Calculated properties

GW (G₀W₀@PBEsol) run on Al₂SbBi [P-4m2] (remark: doubtful: the k-mesh, or the interpolation on it, may be too coarse) finished: calculated band gap = 1.07 eV
DFT-LDA run on WMoSe₂S₂ [P3m1], m/n superlattice, m = 2, n = 2 finished: volume = 18.2 Å³ per atom
GGA-PBEsol run on Pb₄MnFeSe₄Te₂ [P3m1], m/n superlattice, m = 2, n = 2 finished: net magnetic moment = 0.73 μB per atom
HSE run on V₂SSeTe₂ [P3m1] finished: largest spin moment on one atom = 1.174 μB
GGA-PBE run on YLuO3 [P3m1], 1 + 1 superlattice finished: bulk modulus = 146 GPa
DFT-LDA run on VSnSe₂S₂ [P2/m], m/n superlattice, m = 2, n = 2 finished: net magnetic moment = 0.08 μB per atom
GGA-PBEsol run on HfSiO₄ [I4₁md] finished: volume = 10.1 Å³ per atom [experimental value: HfSiO4 (I41/amd): volume 10.73 Å³/atom (diffraction)]
PBE0 run on InAlAsP [Pmm2] finished: calculated band gap = 2.27 eV